Computed values

Within DFT (r2SCAN), AlB<sub>4</sub>N<sub>4</sub>P (space group Cm) is found to have a cell volume per atom of 7.8 Å³ per atom.
Rh<sub>6</sub>TiAl (space group Pmm2) was studied in DFT-PBEsol, where its cell volume per atom equals 13.8 Å³ per atom.
WIr<sub>2</sub>Ga (space group P4/mmm) was studied in PET-OMAD-S (machine-learned potential), where its cell volume per atom equals 14.3 Å³ per atom.
Within DFT-PBEsol, LuPd<sub>3</sub>Au (space group Cm) is found to have a cell volume per atom of 16.6 Å³ per atom.
Zn<sub>3</sub>Cd<sub>2</sub>HgTe<sub>6</sub> (space group Cm) was studied in DFT-PBEsol, where its cell volume per atom equals 31.0 Å³ per atom.
TaNbMo10 (space group C2/m) was studied in PET-MAD-S 1.6 (machine-learned potential), where its cell volume per atom equals 16.0 Å³ per atom.
ZrB<sub>12</sub> (space group Fm-3m) was studied in DFT-PBEsol, where its cell volume per atom equals 7.7 Å³ per atom. Experimentally, it has a volume of 7.82 Å³/atom (293 K, diffraction).
Within r²SCAN+D3(BJ), TaS<sub>5</sub> (space group P2<sub>1</sub>/m) is found to have a cell volume per atom of 21.3 Å³ per atom.
Lu<sub>3</sub>NiGa<sub>2</sub>In<sub>2</sub>Ge (space group Amm2) was studied in DFT-PBEsol, where its cell volume per atom equals 19.2 Å³ per atom.
MgTe (space group Fm-3m) was studied in MS1, where its cell volume per atom equals 26.3 Å³ per atom. Measurements on MgTe (P63mc) find a volume of 32.42 Å³/atom (diffraction).
In<sub>3</sub>Ga<sub>2</sub>As<sub>4</sub>Sb (space group Cm) was studied in DFT-PBEsol, where its cell volume per atom equals 27.2 Å³ per atom.
TiCu2 (space group P63/mmc) was studied in EAM (force field), where its cell volume per atom equals 13.5 Å³ per atom.
Within DFT-PBEsol, Zn<sub>3</sub>HgSSe<sub>3</sub> (space group Pm) is found to have a cell volume per atom of 23.1 Å³ per atom.
Within DFT-PBEsol, ScPbIO<sub>6</sub> (space group P312) is found to have a cell volume per atom of 14.5 Å³ per atom.
Within MACE-MPA-0 (machine-learned potential), orthorhombic RuB<sub>2</sub> is found to have a cell volume per atom of 8.9 Å³ per atom. In experiments on RuB2 (Pmmn), the volume is 8.97 Å³/atom (diffraction).
Within EAM (force field), W<sub>4</sub>Mo<sub>3</sub> (space group C2/m) is found to have a cell volume per atom of 15.9 Å³ per atom.
NbMoCo<sub>2</sub>Si<sub>2</sub> (space group Pmn2<sub>1</sub>) was studied in DFT-PBEsol, where its cell volume per atom equals 12.6 Å³ per atom.
ZrTi<sub>3</sub>S<sub>4</sub>Se<sub>4</sub> (space group Cm) was studied in rVV10, where its cell volume per atom equals 22.2 Å³ per atom.
Cu2CdSiSSe3 (space group Cm) was studied in DFT-PBEsol, where its cell volume per atom equals 21.1 Å³ per atom.
AlIn<sub>7</sub>Se<sub>8</sub> (space group Cm) was studied in rev-vdW-DF2, where its cell volume per atom equals 29.4 Å³ per atom.
Within DFT-PBEsol, La<sub>2</sub>InGe (space group Amm2) is found to have a cell volume per atom of 28.7 Å³ per atom.
Within hybrid DFT (HSE06), Mg6Hg4SeSTe8 (space group Pm, no. 6) is found to have a cell volume per atom of 32.5 Å³ per atom.
Within MACE-MPA-0 (machine-learned potential), Fe12Ir2AlSn (space group P2/m) is found to have a cell volume per atom of 12.9 Å³ per atom.
Within DFT-PBEsol, ZrIrSi (space group Pnma) is found to have a cell volume per atom of 15.8 Å³ per atom.
Within r²SCAN+D3(BJ), Hf<sub>2</sub>SSe<sub>3</sub> (space group P2<sub>1</sub>/m) is found to have a cell volume per atom of 24.6 Å³ per atom.
Within PET-MAD-S 1.6 (machine-learned potential), Y<sub>6</sub>RuSb<sub>2</sub> (space group P-62m) is found to have a cell volume per atom of 27.3 Å³ per atom.
Fe<sub>3</sub>B<sub>4</sub> (space group Immm) was studied in PET-OMat-S (machine-learned potential), where its cell volume per atom equals 7.6 Å³ per atom.
Pd3In (space group P63/mmc) was studied in MACE-MPA-0 (machine-learned potential), where its cell volume per atom equals 16.6 Å³ per atom.
Au<sub>10</sub>ZnAgSb<sub>2</sub> (space group I4/mmm) was studied in PET-MAD-S 1.6 (machine-learned potential), where its cell volume per atom equals 19.6 Å³ per atom.
Within DFT-PBEsol, 9R-BaRuO<sub>3</sub> (space group R-3m) is found to have a cell volume per atom of 13.4 Å³ per atom. In experiments on it, the volume is 13.78 Å³/atom (diffraction).
MgHg<sub>2</sub>Te<sub>3</sub> (space group Imm2) was studied in PET-MAD-S 1.6+D3(BJ) (machine-learned potential), where its cell volume per atom equals 34.3 Å³ per atom.
In<sub>2</sub>Ga<sub>2</sub>Se<sub>3</sub>Te (space group Pm) was studied in PET-OMAD-S+D3(BJ) (machine-learned potential), where its cell volume per atom equals 26.3 Å³ per atom.